Simulation summary

| Formula | Space group | Theory | Remark | Formation energy [eV/atom] | experiment |
|---|---|---|---|---|---|
| CdIn2O4 | R3m, no. 160 | hybrid DFT (HSE06) | - | -1.47 | - |
| HgCd2S2Te | P3m1, no. 156 | r2SCAN-L | doubtful: it includes the strain energy of another functional's geometry | -0.48 | - |
| MgHgCdS3 | P3m1 | DFT (LDA) | - | -0.83 | - |
| CdPb3S3Se | R3m, no. 160 | DFT (r2SCAN) | - | -0.66 | - |
| NiAgRh5 | R3m | DFT (r2SCAN) | - | 0.09 | - |
| Cd5HgS3Te3 | Cm, no. 8 | DFT (PBEsol) | - | -0.43 | - |
| CaV7O12 | Im-3 | DFT (r2SCAN) | doubtful: it includes the strain energy of another functional's geometry | -2.66 | - |
| Cd4Pd6SnPb | C2/m, no. 12 | DFT (r2SCAN) | - | -0.42 | - |
| PdPt6 | C2/m, no. 12 | DFT (r2SCAN) | - | -0.02 | - |
| LaAuSbBi | Pmm2, no. 25 | vdW-DF-C09 | doubtful: it includes the strain energy of another functional's geometry | -0.70 | - |
| MgAu5Ag2 | I4/mmm, no. 139 | vdW-DF3-opt2 | - | -0.24 | - |
| Fe14CoPd | I4/mmm, no. 139 | DFT (PBEsol) | - | 0.03 | - |
| BeZn3Te4 | P-4m2, no. 115 | DFT (r2SCAN) | - | -0.53 | - |
| Pb4SnSTe4 | R-3m, no. 166 | hybrid DFT (HSE06) | doubtful: it includes the strain energy of another functional's geometry | -0.43 | - |
| TaW4S9Te | R3m, no. 160 | BEEF-vdW | doubtful: it includes the strain energy of another functional's geometry | -0.76 | - |
| Tl2GeClBr3 | Immm, no. 71 | DFT (PBEsol) | - | -0.83 | - |
| V7Ge | Pm-3 | DFT (PBEsol) | - | -0.21 | - |
| BaHg2 | Imma, no. 74 | BEEF-vdW | doubtful | -0.41 | - |
| CaIrGa6 | P4/mmm, no. 123 | hybrid DFT (HSE06) | doubtful: it includes the strain energy of another functional's geometry | -0.45 | - |
| Pd7PbP2 | I4/mmm, no. 139 | DFT (PBEsol) | - | -0.46 | - |
| ordered Mg0.25Cd0.75S | P2_1/m, no. 11 | DFT (r2SCAN) | - | -0.94 | - |
| Fe6GaGe2 | P-62m, no. 189 | hybrid DFT (HSE06) | doubtful | 0.03 | - |
| InAl3PAs3 | P3m1 | DFT (PBEsol) | - | -0.37 | - |
| LiZrRhSn | F-43m, no. 216 | DFT (LDA) | - | -0.83 | - |
| MgIn2N | P6_3/mmc, no. 194 | SevenNet-0 (machine-learned potential) | - | 0.30 | - |
| K2ZrTaS6 | Fm-3m, no. 225 | DFT (r2SCAN) | - | -1.34 | - |
| pyrite-type RuS2 | Pa-3 | rev-vdW-DF2 | - | -0.74 | formation enthalpy = -206 kJ/mol |
| ZnGeO3 | P2_1/m, no. 11 | r2SCAN+D3(BJ) | - | -1.76 | - |
| RuAuP | F-43m, no. 216 | DFT (PBEsol) | - | 0.02 | - |
| Zr3Ti3Sn2Ge | P-62m, no. 189 | hybrid DFT (HSE06) | - | -0.67 | - |
| C32H34N2O2Te2 | P-1, no. 2 | HSE06+D3(BJ) | doubtful: it includes the strain energy of another functional's geometry | -0.09 | - |
| NbW3Co8 | P-4m2, no. 115 | DFT (r2SCAN) | - | 0.04 | - |